We ran DFT (PBE) on LaTaO3(TeO3) (Cmc21) (no spin) and found that its calculated Eg^dir is 3.28 eV.

We ran r²SCAN+rVV10 on the sodium indium selenide NaInSe2 (R-3m) and found that its calculated Eg^dir is 1.73 eV.

We ran DFT (r2SCAN) on RbBe2PS (I4mm) and found that its formation energy per atom is -0.87 eV per atom.

When TiSiP (P4/nmm) is calculated with DFT (r2SCAN), the magnetic moment per atom is 0.00 μB per atom.

When the lithium technetium oxide Li3TcO5 (P-1) is calculated with DFT (r2SCAN), the cell volume per atom is 9.4 Å3/atom.

When alpha-NaAlO2 (R-3m) is calculated with r²SCAN0, the calculated Eg^dir is 8.33 eV, the theoretical density is 3.70 g/cm^3 and the formation energy ΔEcp relative to the most competing phases is 21 meV/atom. Experiment gives it a density of 3.61 g/cm³ (α-NaFeO2 type, high-pressure form, synthesised at 110 kbar and 900 C).

We ran r²SCANh on the cesium tantalum sulfide Cs3TaS4 (Pnma) and found that its cell volume per atom is 36.7 Å3/atom. Measurements on it find a volume of 35.46 Å³/atom (153 K, diffraction).

When Sr3Fe2O5Cl2 (I4/mmm) is calculated with r²SCAN linear response, mean field, the T_N^MFA (linear response) is 1157 K.

We ran DFT (PBE) on the Fe-Co-Ga compound FeCoGa (P63/mmc) and found that its cell volume per atom is 12.2 Å3/atom.

When Bi2Hf5S13 (C2/m) is calculated with r²SCAN+rVV10, the cell volume per atom is 24.1 Å3/atom.

We ran DFT (r2SCAN) on the lanthanum bismuth iridium oxide LaBiIrO6 (P3) and found that its maximum atomic magnetic moment μ_max is 0.97 Bohr magnetons and its μ_0M_s is 0.00 T.

When the calcium manganese oxide Ca2Mn3O8 (R-3m) is calculated with r²SCAN+rVV10 (remark: the magnetic order is undecided), the magnetic moment per atom is 0.69 μB per atom.

When the calcium copper sulfide CaCu2S2 (P-3m1) is calculated with DD-r²SCANH with spin-orbit coupling, the smallest vertical gap relative to the band gap Eg, both from DD-r2SCANH is 0.00 eV.

We ran DFT (PBE) on the La-Au-In compound LaAu2In (Cmcm) and found that its formation energy per atom is -0.66 eV per atom.

When CsMo2Br6Cl (I41/amd) is calculated with a test of r²SCAN+U+rVV10's magnetic order (no splitting calculated), the HSE06 mean altermagnetic band splitting is 0.000 eV.

We ran hybrid DFT (HSE06) on TlBa3InO5Cl2 (I4mm) and found that its calculated Eg^dir is 2.57 eV.